Computed values

r2SCAN meta-GGA gives Sn3GeO5 (P21) a shear modulus of 27.2 GPa, an elastic modulus (E) of 65.6 GPa, a Poisson's ratio ν of 0.21, a D<sub>calc</sub> of 5.69 g cm⁻³, a hydrostatic bulk modulus of 36.7 GPa and a universal anisotropy index A^U of 0.50.

r2SCAN+rVV10 predicts that trigonal Sb<sub>4</sub>SnTe<sub>7</sub> (P-3m1, No. 164) has an occupation n_5s per Te atom of 1.9, a centre of gravity of the occupied Te 5s states with respect to the top of the valence band of -11.47 eV, an occupation n_5p per Te atom of 4.3 and a centre of gravity of the occupied Te 5p states with respect to the top of the valence band of -2.97 eV.

r2SCAN+rVV10 predicts that C26H16N2S2 (P-1) has a volume of 9.8 Å³/atom. In experiments on it, the volume is 10.41 Å³/atom (293 K, diffraction).

r2SCAN+rVV10 gives triclinic Sm(NH<sub>2</sub>SO<sub>3</sub>)<sub>3</sub>·H<sub>2</sub>O (P-1, No. 2) an average Sm Bader charge of 2.40 e, an average N Bader charge of -1.39 e, an average H Bader charge of 0.51 e, an average S Bader charge of 3.92 e and an average O Bader charge of -1.41 e.

r2SCAN shifted to the HSE06 gap predicts that orthorhombic Ag<sub>2</sub>O<sub>4</sub>PTl (I222, No. 23) has a direct absorption onset at α = 1 μm⁻¹ of 3.51 eV, a calculated blueshift of the absorption onset from the bandgap of 0.72 eV, a direct absorption onset at α = 10 μm⁻¹ of 4.14 eV, an α<sub>direct</sub> at λ = 589 nm of 0.00 per μm and a theoretical maximum power conversion efficiency of a 0.5 μm thick solar cell from direct absorption of 2.0 %.

r2SCAN+rVV10 gives triclinic C<sub>30</sub>H<sub>20</sub>Cl<sub>2</sub> (P-1, No. 2) an EFG tensor eigenvalue V<sub>zz</sub> for Cl of 34.2 ×10²¹ V/m², a (V<sub>xx</sub> − V<sub>yy</sub>)/V<sub>zz</sub> at the Cl site of 0.12, a magnitude of C<sub>Q</sub>(Cl) of 67.6 MHz and a highest nuclear quadrupole resonance frequency of chlorine of 33.9 MHz.

r2SCAN meta-GGA predicts that rhombohedral intermetallic YCo<sub>2</sub>NiGa<sub>4</sub> (R-3m, No. 166) has a volume of 15.1 Å³/atom.

r2SCAN meta-GGA predicts that trigonal silver tin niobium sulfide (AgSnNb<sub>2</sub>S<sub>4</sub>) (P-3m1, No. 164) has a reflectance dip wavelength of 550 nm and a R at the reflectance dip of 32 %.